TlGaTi2S6 (thallium gallium titanium sulfide) in Pmm2, -0.8% biaxial strain in the (001) plane; LDA; volume: 21.8 Å³/atom
GaSb in I-4m2, -1.5% uniaxial strain along [110]; LAK (remark: doubtful); energy relative to the unstrained cell: 1.321 meV/atom
Re3O4 in R-3m, at 6 GPa; PBEsol; lattice constant a: 5.134 Å; lattice constant c: 18.67 Å; density: 14.56 g/cm³; mean distance to the nearest neighbour: 2.040 Å; shortest distance from O to its first shell of neighbours: 1.971 Å; longest distance from O to its first shell of neighbours: 2.151 Å
Fe4PtNi5 intermetallic in P2/m, -4.5% biaxial strain in the (100) plane; PBE; density of states within about 0.2 eV of the Fermi level: 0.883 states/eV per atom; spin polarisation near the Fermi level: -46.09 %; largest spin moment on one atom: 2.612 μB
RhCo4 in I4/mmm; MACE-MPA-0 (machine-learned potential); lowest optical phonon at the zone centre (negative if imaginary): 112.7 cm⁻¹
Cd4S2SeTe in C2/m; MACE-MPA-0 (machine-learned potential); bulk modulus: 53 GPa
FeSi (iron silicide) in P213, on the lattice of RuSi; PBE; bulk modulus: 63 GPa; vs experiment: unstrained FeSi (B20, P213): bulk modulus = 176 GPa (single crystal, single-crystal X-ray diffraction)
WSSe, nanosheet, +0.75% uniaxial strain along a shortest lattice vector; HSE06; computed smallest direct gap: 2.287 eV